According to PET-OMat-S (machine-learned potential), intermetallic ScCu5 (space group No. 216) has an average volume per atom of 13.5 A^3/atom.
According to PET-OMat-S (machine-learned potential), tantalum aluminum carbide (Ta2AlC) (space group No. 160) has a C44 of 127.4 GPa, a Voigt-Reuss-Hill Poisson ratio ν_VRH of 0.253, a longitudinal sound velocity v_l (polycrystalline) of 5.423 km/s, an isotropic aggregate V_S of 3.119 km/s and a Debye temperature from elastic constants of 422.6 K. Experiment gives Ta2AlC (211 MAX phase, P63/mmc) a Poisson's ratio of 0.2, a longitudinal speed of sound of 5350 m/s, a transverse speed of sound of 3250 m/s and a Debye temperature of 326 K (calorimetric).
At the PBEsol level, intermetallic MnRh2Al3 (space group No. 123) (+1.5% biaxial strain in the (001) plane) (remark: without LO-TO splitting) shows a highest Γ-point phonon frequency of 401 cm⁻¹.
At the r2SCAN level, intermetallic NbAl (space group No. 129) shows a volumetric mass density of 5.759 g/cm³, a mean nearest-neighbour (NN) spacing of 2.777 angstrom, a cell parameter a of 3.435 angstrom, a c of 5.859 angstrom and a mean Nb-site bond distance (CN = 14) of 3.013 angstrom.
At the PBEsol+DMFT level, intermetallic VNi3 (space group No. 139) (on the lattice of TaNi3) shows a largest local d moment surviving at long times in the paramagnet of 0.388 Bohr magnetons, a max. instantaneous d moment of 1.991 Bohr magnetons and a mass enhancement m*/m of 1.527.
According to HSE06, Na3Ca3AsSb2 (space group P-62m) has a volumetric mass density of 3.405 g/cm³, a mean nearest-neighbour (NN) spacing of 3.052 angstrom, a cell parameter a of 7.886 angstrom, a c of 4.597 angstrom and a mean Ca-site bond distance (CN = 11) of 3.471 angstrom.
At the r2SCAN+D4 level, In4Ga2P3Sb3 (space group No. 25) shows an average volume per atom of 27.8 A^3/atom.
At the r2SCAN+D3(BJ)-ATM level, yttrium lanthanum indium oxide (Y2LaInO) (space group No. 123) shows an average volume per atom of 23.2 A^3/atom.
According to PBEsol, chalcostibite CuSbS2 (space group Pnma) (+3.6% uniaxial strain along [100]) has an average volume per atom of 20.4 A^3/atom. As measured, unstrained CuSbS2 (Pnma) has a volume of 20.69 Å³/atom (diffraction).
At the r2SCAN+rVV10 level, HfSnPtS6 (space group P3m1) shows an average volume per atom of 21.4 A^3/atom.
According to HSE06+D3(BJ), WSn2S5Te (space group No. 156) has a DOS within ~0.2 eV of E_F of 0.130 states/eV per atom.
At the r2SCAN level, rock-salt HfN (+2% biaxial strain in the (111) plane) shows an average volume per atom of 11.9 A^3/atom. In experiments on unstrained HfN (Fm-3m), the volume is 11.53 Å³/atom (diffraction).
According to optB88-vdW, In2SeI4 (space group I4/mmm) has an E_f of -0.58 eV per atom.
According to PBEsol, intermetallic NbRh (space group No. 123) (remark: without LO-TO splitting) has a highest Γ-point phonon frequency of 222 cm⁻¹.
According to PBEsol, zinc-blende GaSb (space group No. 216) (+2.4% shear strain between [001] and [110]) has an E_strained − E_unstrained of 1.840 meV/atom and a shearing stress of 0.905 GPa.
At the PBEsol level, NaCaLaBr6 (space group P3) (-2.25% biaxial strain in the (11-20) plane) (remark: without LO-TO splitting) shows a highest Γ-point phonon frequency of 163 cm⁻¹.